{"compound": "Al3PtNb2", "space_group": "Cmmm, no. 65", "method": "PBEsol+DMFT", "largest lasting moment of a d shell in the paramagnet [μB]": 0.105, "largest instantaneous moment of a d shell [μB]": 1.726, "mass enhancement of the quasiparticles": 1.096}
{"compound": "cristobalite-type aluminum phosphate", "space_group": "I-4, no. 82", "method": "r2SCAN", "lowest optical phonon at the zone centre (negative if imaginary) [cm⁻¹]": 123.6}
{"compound": "BiCdCaNa", "space_group": "F-43m, no. 216", "method": "HSEsol", "calculated band gap [eV]": 0.25}
{"compound": "Mn2CaAs2", "space_group": "P21/m, no. 11", "method": "PET-OMat-S (machine-learned potential)", "lowest optical phonon at the zone centre (negative if imaginary) [cm⁻¹]": 78.39}
{"compound": "Zr3TiSSe7", "space_group": "P3m1, no. 156", "method": "HSE06+D3", "calculated band gap [eV]": 0.71}
{"compound": "Al2In3P2As3", "space_group": "R3m, no. 160", "system": "-0.5% (0001) biaxial strain", "method": "r2SCAN", "calculated smallest direct gap [eV]": 0.932}
{"compound": "In4GaAs3P2", "space_group": "R3m, no. 160", "method": "PBEsol", "elastic constant C44 [GPa]": 26.64, "Poisson's ratio (Hill average)": 0.291, "Vickers hardness (empirical estimate) [GPa]": 4.478, "longitudinal speed of sound in a polycrystal [km/s]": 4.393, "transverse speed of sound in a polycrystal [km/s]": 2.385, "elastic Debye temperature [K]": 267.5}
{"compound": "PdAu3", "space_group": "Pmm2, no. 25", "method": "r²SCAN+rVV10+SOC", "energy of formation [eV/atom]": -0.07, "measured": "PdAu3 (alloy, Fm-3m): formation enthalpy -32 kJ/mol (298 K, direct reaction calorimetry)"}
{"compound": "SnAgMg", "space_group": "F-43m, no. 216", "method": "vdW-DF", "remark": "doubtful: it includes the strain energy of another functional's geometry", "energy of formation [eV/atom]": -0.05}
{"compound": "PdK2F3Cl", "space_group": "Amm2, no. 38", "method": "PBEsol", "lowest optical phonon at the zone centre (negative if imaginary) [cm⁻¹]": 70.67, "mean electronic relative permittivity": 2.614, "long-wavelength refractive index (mean over directions)": 1.617}
{"compound": "Zn2Mg4S4TeSe", "space_group": "Cm, no. 8", "system": "+1.5% shear deformation between [001] and [010]", "method": "r2SCAN", "remark": "without LO-TO splitting", "top optical phonon [cm-1]": 352}
{"compound": "Al3IrCa3Si2", "space_group": "P-62m, no. 189", "method": "HSE06", "remark": "doubtful: it includes the strain energy of another functional's geometry", "energy of formation [eV/atom]": -0.58}